DFT results

Compound & Symmetry & Case & Theory & Remark & Result & experimental value \\
\hline
fcc Ir & Fm-3m & - & MS2 & - & bulk modulus 401 GPa & bulk modulus = 383 GPa (fcc, powder, 300 K, diamond-anvil cell x-ray diffraction) \\
CdGeP2 chalcopyrite & - & - & LAK & - & cell volume per atom 23 Å³/atom & volume = 22.15 Å³/atom (diffraction) \\
orthorhombic CuTm2BaO5 & Pnma, orthorhombic & - & r2SCAN0 & 4f levels left out & calculated band gap E_g 5.3 eV & - \\
Y5Si3 & P63/mcm & - & MACE-MPA-0 (a learned potential that was trained on PBE), at its own relaxed structure and not DFT's & - & enthalpy of formation -0.7 eV atom⁻¹ & - \\
LiBH4 & Pnma & - & PBE & - & cell volume per atom 9 Å³/atom & - \\
rhombohedral SbAs & R3m, rhombohedral & at the r2SCAN+rVV10 geometry & PBEsol-1/2 & - & calculated band gap E_g 0.2 eV & band gap = 0 eV (metallic, no gap) \\
cubic KH & Fm-3m, cubic & - & MS2 & - & calculated E_g^dir 3.96 eV & - \\
rhombohedral GdFe3B4O12 & R32, rhombohedral & based on the r²SCAN + U crystal structure & r2SCANh & - & calculated band gap E_g 3.2 eV & - \\
chalcostibite CuSbS2 & - & - & r2SCAN & - & cell volume per atom 21 Å³/atom & volume = 20.69 Å³/atom (diffraction) \\
bcc Fe & - & - & r2SCAN, at 300 K with vibrations & - & cell volume per atom 12 Å³/atom & volume = 11.64 Å³/atom (10 K, diffraction) \\
MnV2O4 & Fd-3m & - & PBE+D3 & D3 may have made this false & enthalpy of formation -2.1 eV atom⁻¹ & - \\
AlScO3 perovskite & - & - & RPBE & - & bulk modulus 191 GPa & bulk modulus = 218 GPa (orthorhombic perovskite, 298 K) \\
rock-salt EuTe & - & - & PBEsol & - & length of lattice vector a 6.375 Å & a = 6.61 Å \\
spinel Cr2CdSe4 & - & - & r2SCAN+D4 & - & spin moment per Cr atom 2.94 μ_B & - \\
β-MnS & F-43m, cubic & - & vdW-DF3-opt2 & - & spin moment per Mn atom 3.73 μ_B & ordered moment = 5 μB (β, zinc blende, for Mn) \\
alpha-GeTe & R3m, rhombohedral & - & r2SCAN & - & enthalpy of formation 0.0 eV atom⁻¹ & formation enthalpy = -32.64 kJ/mol (298 K) \\